DFT results

trigonal Cd2SbBr [No. 156], at 2 gigapascals by DFT-LDA → calculated bandgap energy 0.00 eV
tetragonal rubidium lanthanum tantalate [No. 123] by GGA-PBEsol → E_f -3.02 eV per atom
tetragonal CdGaAlSe4 [No. 82], with the lattice vectors of ZnGaAlSe4 by GGA-PBEsol (remark: without LO-TO splitting) → ω_max(Γ) 396 cm^-1
tetragonal SnV2CGe2 [No. 119], with the lattice vectors of SnSi2CGe2 by GGA-PBEsol → density of states N(E) averaged over approximately E_F ± 0.2 eV 0.764 states/eV per atom
BaCo2Bi2O [P4/mmm], -2.25% biaxial strain in the (001) plane by MACE-MPA-0 (machine-learned potential) → cell volume per atom 24.2 Å3/atom
tetragonal La2CoIn8 [No. 123] by r2SCAN meta-GGA → density of states N(E) averaged over approximately E_F ± 0.4 eV 0.449 states/eV per atom
tetragonal Ba2ZrTe4 [No. 139] by GGA-PBE (remark: doubtful) → density of states N(E) averaged over approximately E_F ± 0.2 eV 0.112 states/eV per atom
Ruddlesden–Popper KLaTiO4, at 2.5 gigapascals by PET-OMat-S (machine-learned potential) → cell volume per atom 14.2 Å3/atom [measured: KLaTiO4 (P4/nmm) at ambient pressure: volume = 14.20 Å³/atom (298 K, diffraction)]
orthorhombic Mg2Zn3O5 [No. 44] by AM05 → cell volume per atom 12.0 Å3/atom
InBP2 [R3m], -3.6% biaxial strain in the (0001) plane, other dimensions held by DFT-LDA → density of states N(E) averaged over approximately E_F ± 0.2 eV 0.223 states/eV per atom, ⟨v_F⟩ 5.032 10⁵ m/s, energy difference ΔE with respect to the unstrained lattice 26.17 meV per atom, ⟨σ_∥⟩ (tension positive) -6.496 GPa
PbBi2TiO6 [R3] by r2SCAN meta-GGA → E_f -1.87 eV per atom
rhombohedral W3CP2 [No. 155], with the lattice vectors of Ta3CP2 by GGA-PBEsol → compression modulus 194 GPa
hexagonal cesium manganese iodide [No. 194], (0001) plane strained biaxially by +3% by r2SCAN meta-GGA → cell volume per atom 43.5 Å3/atom [measured: unstrained CsMnI3 (P63/mmc): volume = 40.42 Å³/atom (diffraction)]
cubic Hf3ScN4 [No. 221] by GGA-PBEsol → cell volume per atom 11.3 Å3/atom
In2SeS, free-standing 2D crystal by PBE0@PBE (remark: doubtful) → ionization energy 7.08 eV
monoclinic Zn2SSe [No. 8] by GGA-PBEsol → hole effective mass (harmonic mean over directions) 0.342 m_0
theta-tantalum mononitride [No. 187], ε_biax = -4.5% in the (0001) plane, all other strains zero by PET-MAD-S 1.6 (machine-learned potential) → energy difference ΔE with respect to the unstrained lattice 106.9 meV per atom, ⟨σ_∥⟩ (tension positive) -40.01 GPa
rhombohedral Mo6SnS8 [No. 148] by GFN1-xTB (tight binding) → density of states N(E) averaged over approximately E_F ± 0.4 eV 0.602 states/eV per atom
tetragonal WIrO6 [No. 123], uniaxial [001] strain of +1.2% by r2SCAN meta-GGA → a-axis lattice constant 5.348 angstrom, c 3.821 angstrom, theoretical density 7.172 g/cm^3, mean NN distance 1.893 angstrom, shortest center-to-vertex distance in the W coordination polyhedron 1.886 angstrom, maximum first-shell W–neighbour separation r_max 1.911 angstrom
K2RbBiCl6 [Fm-3m], at 4.5 GPa by DFT-LDA → hole effective mass (harmonic mean over directions) 0.616 m_0
trigonal ZrSiC2 [No. 156] by GLLB-SC (remark: doubtful) → hole effective mass (harmonic mean over directions) 1.284 m_0
face-centered cubic gold, at 7.5 gigapascals by MACE-MPA-0 (machine-learned potential) → cell volume per atom 17.2 Å3/atom [measured: Au (Fm-3m) at ambient pressure: volume = 16.88 Å³/atom (293 K, diffraction)]
Cu4In3GaO8 [C2/m] by MACE-MPA-0+D3(BJ) (machine-learned potential) → compression modulus 124 GPa
cubic indium(III) nitride [No. 216] by SevenNet-l3i5 (machine-learned potential) → cell volume per atom 16.2 Å3/atom [measured: InN (P63mc): volume = 15.39 Å³/atom (diffraction)]
bismuth(III) telluride, free-standing 2D crystal, strained +0.5% along both in-plane axes by PBE0@PBE → ionization energy 5.98 eV
NiBr2, sheet, on the lattice of NiCl2 by HSE06 hybrid DFT → net magnetization 0.67 μB/atom
cubic indium zinc sulfide by GGA-PBEsol → E_f -0.67 eV per atom
cubic MgPb2TeO6, (001) plane strained biaxially by +1.5% by PET-OMAD-S (machine-learned potential) (remark: without LO-TO splitting) → ω_max(Γ) 738 cm^-1 [measured: unstrained MgPb2TeO6 (Fm-3m): highest zone-centre phonon = 761 cm⁻¹ (powder, Raman)]
tetragonal Fe3Co3Pb2C2 [No. 115] by GGA-PBEsol → theoretical density 11.51 g/cm^3, mean NN distance 2.076 angstrom, a-axis lattice constant 3.832 angstrom, c 7.688 angstrom
rhombohedral barium titanium oxide, at 10 gigapascals by GGA-PBE → cell volume per atom 12.5 Å3/atom [measured: BaTiO3 (R3m) at ambient pressure: volume = 12.83 Å³/atom (diffraction)]
trigonal Sn2SeTe3 [No. 156] by rVV10 → cell volume per atom 31.4 Å3/atom
trigonal Al2SeS [No. 164] by PBE+D3(BJ) → frequency of the lowest Γ-point optical mode (negative values denote imaginary frequencies) 23.81 cm^-1, direction-averaged optical dielectric constant 6.362, n_avg (long-wavelength limit, mean over directions) 2.522, birefringence (n_e − n_o) -0.333